Computed values

Compound, Space group, Case, Theory, Remark, Result, measured
ZrSe3, P21/m, on the r2SCAN+rVV10 structure, QSGW, -, calculated Eg^dir 1.76 eV, -
wurtzite beryllia, P63mc, -, PBE+D3, -, unit cell dimension a 2.690 Å; c-axis lattice parameter 4.370 Å, "a = 2.68, c = 4.36 Å (bromellite, single crystal, X-ray diffraction)"
cubic barium yttrium tantalate, Fm-3m, -, HSE06, -, calculated band gap Eg 5.00 eV, "band gap = 4.6 eV (powder, diffuse reflectance)"
orthorhombic molybdenum tribromide, Pmmn, -, PBE0, -, calculated band gap Eg 3.72 eV, -
post-perovskite calcium iridate, -, -, revPBE+D3, -, K0 167 GPa, "bulk modulus = 181 GPa (single crystal, single-crystal compression to 8 GPa)"
monoclinic Ba2CuO6Te, C2/m, -, vdW-DF3-opt2, in its own antiferromagnetic order, magnetic moment per atom 0.00 μB/atom, -
FeOCl, Pmmn, -, B3LYP, it relaxed far from the starting structure, unit cell dimension a 3.364 Å; cell parameter along the b axis 3.778 Å; c-axis lattice parameter 11.044 Å, a = 3.79 Å (on the paper's own axes)
Ba6SbB3S12, P21/c, -, vdW-DF2, -, unit cell dimension a 13.295 Å; cell parameter along the b axis 21.630 Å; c-axis lattice parameter 8.736 Å; lattice angle β 102.20 °, -
ordoñezite (zinc antimonate), -, -, vdW-DF-cx, -, formation energy -1.48 eV per atom, -
Mn7SiO12, I41/acd, -, HSE06+D3, D3 may have made this false; near a switch in D3, polycrystalline shear modulus G 78.7 GPa; Young's modulus of a randomly oriented polycrystal 209 GPa; Poisson's ratio (polycrystalline average) 0.325; C11 295 GPa; C12 141 GPa; C13 145 GPa, -
gray arsenic, R-3m, -, r2SCAN+D3, -, unit cell dimension a 3.754 Å; c-axis lattice parameter 10.673 Å, "a = 3.762, c = 10.542 Å (α-As (hR2-As type), 298 K)"
orthorhombic CsGeSe4Sm, P212121, -, revTPSS, -, unit cell dimension a 6.769 Å; cell parameter along the b axis 7.118 Å; c-axis lattice parameter 18.642 Å, "a = 6.707, b = 7.067, c = 18.334 Å (298 K, diffraction, on the paper's own axes)"
monoclinic manganese phosphorus trisulfide, C2/m, -, PBE+D3, D3 may have made this false, formation energy -0.47 eV per atom, -
orthorhombic gadolinium orthoferrite, Pnma, -, r2SCAN+D3, -, unit cell dimension a 5.602 Å; cell parameter along the b axis 7.634 Å; c-axis lattice parameter 5.317 Å, "a = 5.609, b = 7.669, c = 5.349 Å (diffraction, on the paper's own axes)"
tetragonal zinc arsenide, P42/nmc, -, AM05, -, formation energy -0.10 eV per atom, formation enthalpy = -136 kJ/mol
hexagonal Na3Sb, P63/mmc, -, vdW-DF-cx, -, mean atomic volume 29.7 Å^3/atom, volume = 29.48 Å³/atom (diffraction)
K3Cr2P3S12, P21/c, -, RPBE, it relaxed far from the starting structure, formation energy -0.72 eV per atom, -
monoclinic Cs2Ge3S8Zn, P21/c, -, r2SCAN+D3, it relaxed far from the starting structure, mean atomic volume 27.3 Å^3/atom, "volume = 27.55 Å³/atom (293 K, diffraction)"
Sr2CdGe2OS6, P-421m, on the r2SCAN structure, r2SCAN0, -, calculated band gap Eg 4.59 eV, band gap = 3.62 eV (optical)
mullite-type Bi2Fe4O9, -, -, revPBE, -, mean atomic volume 14.4 Å^3/atom, volume = 13.43 Å³/atom (diffraction)
alpha-lithium nitride, -, -, r²SCAN, -, unit cell dimension a 3.613 Å; c-axis lattice parameter 3.861 Å, a = 3.658 Å (hexagonal)
D022 VAl3, I4/mmm, -, PBEsol, -, unit cell dimension a 3.740 Å; c-axis lattice parameter 8.249 Å, "a = 3.78, c = 8.321 Å (diffraction)"
cubic calcium fluoride, Fm-3m, -, r²SCAN, -, K0 90 GPa, "bulk modulus = 81 GPa (fluorite, isothermal, zero pressure)"
fcc iridium, -, -, revPBE+D3, -, K0 388 GPa, "bulk modulus = 370 GPa (polycrystal, 298 K)"